crystal  symmetry  case  method  remark  result  observed
InCu₂Sn₄  R3̄m  -  r2SCAN  -  density of states N(E) averaged over approximately EF ± 0.2 eV 0.364 states/eV per atom  -
Si2S3O  C2  +3% biaxial strain in the (010) plane  r2SCAN  -  min. optical phonon freq. at Γ (imag. as negative) 101.4 cm-1  -
Na2MgTiTe4  P2/m  -  SCAN+rVV10  doubtful: it includes the strain energy of another functional's geometry  ΔHf -0.9 eV atom⁻¹  -
LaW2SiGeC  P4mm  -  rev-vdW-DF2  -  volume per atom 17 Å³ per atom  -
ordered Sr₀.₂Ca₀.₈O  C2/m  ε_biax = +1.6% in the (001) plane  r2SCAN  -  E(ε) − E(0) 5.244 meV per atom; mean in-plane normal stress in the tension-positive convention 3.522 GPa  -
BeAg₂GeS₄  I4̄  -  DD-r2SCANH  -  calculated smallest direct gap 2.973 eV  -
Cd₂SiGePSbAs₂  P1  -  MS0  -  ΔHf -0.1 eV atom⁻¹  -
BaSrAuAs  F4̄3m  -  LMBJ  -  effective mass of electrons 0.18 mₑ  -
RuPt₂Ag  P4/mmm  -  LAK  -  volume per atom 16 Å³ per atom  -
Cd2HgSeTe2  Imm2  -  r2SCAN  -  length of lattice vector a 4.568 angstrom; b 4.568 angstrom; lattice parameter c 19.12 angstrom; crystal density 6.322 g cm⁻³; mean nearest-neighbour distance 2.762 angstrom  -
Ta₂Ru₃  Fmmm  -  HSE06  -  density of states N(E) averaged over approximately EF ± 0.4 eV 0.396 states/eV per atom  -
CuGa₂AsTe₂  I4̄m2  -  PET-OMat-S (machine-learned potential)  -  volume per atom 27 Å³ per atom  -
B₂NP  I4̄2d  uniaxial strain ∥ [100]: -1%  r2SCAN  -  lattice parameter c 8.139 angstrom; crystal density 3.236 g cm⁻³; mean nearest-neighbour distance 1.710 angstrom; minimum first-shell coordination distance d_min of B 1.638 angstrom; maximum distance from B to its first-shell neighbors 1.643 angstrom; mean ε_trans 0.191 %  -
K₂SrSnS₄  I4̄2m  -  AFQMC  -  cohesive energy per atom 3.786 eV atom⁻¹  -
HgZnCdSe₃  Cc  uniaxial strain ∥ [010]: +2%  r2SCAN  -  volume per atom 27 Å³ per atom  -
MoW3  Immm  -  HSE06  without LO-TO splitting  highest optical phonon frequency at Γ 269 cm-1  -
InAlN2  R-3m  +1.6% biaxial strain in the (11-20) plane, other dimensions held  PBEsol  -  E(ε) − E(0) 8.019 meV per atom; mean in-plane normal stress in the tension-positive convention 7.837 GPa  -
Zn₄SeS₂Te  Cm  +3.6% strain along the [100] axis, no transverse cell relaxation  DD-RSH-CAM  -  calculated smallest direct gap 1.869 eV  -
MgP₄ (magnesium tetraphosphide)  P2₁/c  P = 5 GPa  r2SCAN  -  volume per atom 18 Å³ per atom  MgP4 (P21/c) at ambient pressure: volume = 19.46 Å³/atom (diffraction)
Heusler YCu₂In  Fm3̄m  -  LDA  -  calculated band gap Eg 0.0 eV  -
HgMg₃TeSe₃  Amm2  -  LDA  -  longitudinal sound speed in the polycrystalline material 3.728 km s⁻¹; transverse acoustic velocity vT in polycrystalline form 1.737 km s⁻¹; elastic Debye temperature θD 193.3 K  -
Si4GeSn3  P-43m  -  HSE06  -  compression modulus 69 GPa  -
SiC (carborundum)  Imm2  ε_biax = +1.6% in the (100) plane  mTASK  -  calculated band gap Eg 1.0 eV  unstrained SiC (4H, P63mc): band gap = 3.26 eV (indirect)
HfTi₃Sn₂C₆  P3m1  -  PBEsol  doubtful  orientationally averaged electronic relative permittivity εr,∞ 14.84; lattice thermal conductivity at room temperature, averaged over x, y and z 40.80 W/(m·K); κL perpendicular to c at room temperature 54.70 W/(m·K); c-axis lattice thermal conductivity at room temperature 12.98 W/(m·K); directionally averaged lattice thermal conductivity at room temperature without isotope scattering 47.46 W/(m·K); orientationally averaged refractive index in the long-wavelength limit 3.853  -
ZnPt₂In  Cmcm  -  PBEsol  -  ΔHf -0.5 eV atom⁻¹  -
ordered Al₀.₇₅In₀.₂₅Te  Pm3̄m  -  PBEsol+D3(BJ)  -  ΔHf -0.2 eV atom⁻¹  -
ordered MgSe₀.₅Te₀.₅  P4/mmm  -  HSE06  -  ΔHf -1.1 eV atom⁻¹  -
Pb₃SeTe₂  Immm  -  r2SCAN  -  length of lattice vector a 4.531 angstrom; b 6.435 angstrom; lattice parameter c 13.61 angstrom; crystal density 8.001 g cm⁻³; mean nearest-neighbour distance 3.163 angstrom  -
Zr₄MoPd  P4/mmm  -  MACE-MPA-0 (machine-learned potential)  -  ΔHf -0.2 eV atom⁻¹  -
AgCuZnSiTe₄  I4̄  -  HISS  -  effective mass of electrons 0.30 mₑ  -
LaAgAs  P6̄m2  -  HISS+SOC  -  density of states N(E) averaged over approximately EF ± 0.2 eV 0.579 states/eV per atom; mean magnitude of the group velocity on the Fermi surface 4.193 10⁵ m/s  -
LaAuZnSb₂  P3m1  -  PBEsol  -  volume per atom 27 Å³ per atom  -